{"compound": "AsTeY2", "space_group": "R3m", "method": "DFT (PBEsol)", "remark": "without LO-TO splitting", "highest-frequency Γ mode without LO–TO splitting [cm⁻¹]": 218}
{"compound": "GeRb2SeTe", "space_group": "P2_1/m", "method": "DFT (PBEsol)", "remark": "without LO-TO splitting", "highest-frequency Γ mode without LO–TO splitting [cm⁻¹]": 250}
{"compound": "ZnSe", "space_group": "R3m", "system": "+2% biaxial strain in the (0001) plane", "method": "r2SCAN meta-GGA", "remark": "without LO-TO splitting", "highest-frequency Γ mode without LO–TO splitting [cm⁻¹]": 232, "experimental value": "unstrained ZnSe (zinc blende, F-43m): highest zone-centre phonon = 205 cm⁻¹ (powder, 300 K, Raman scattering)"}
{"compound": "AsPdSb", "space_group": "Pmn2_1", "system": "+0.8% (001) biaxial strain", "method": "r2SCAN meta-GGA", "remark": "without LO-TO splitting", "highest-frequency Γ mode without LO–TO splitting [cm⁻¹]": 221}
{"compound": "PbZn3Se2Te2", "space_group": "Cm", "method": "DFT (PBEsol)", "remark": "without LO-TO splitting", "highest-frequency Γ mode without LO–TO splitting [cm⁻¹]": 187}
{"compound": "Al3BaPt", "space_group": "I4mm", "system": "in the BaPtSi3 lattice", "method": "DFT (PBEsol)", "remark": "without LO-TO splitting", "highest-frequency Γ mode without LO–TO splitting [cm⁻¹]": 373}
{"compound": "Ru2Si", "space_group": "P-62m", "system": "in the Co2Si lattice", "method": "PET-OMat-S (machine-learned potential)", "remark": "without LO-TO splitting", "highest-frequency Γ mode without LO–TO splitting [cm⁻¹]": 629}
{"compound": "Sc2PdAu3", "space_group": "P4mm", "method": "r2SCAN meta-GGA", "remark": "without LO-TO splitting", "highest-frequency Γ mode without LO–TO splitting [cm⁻¹]": 240}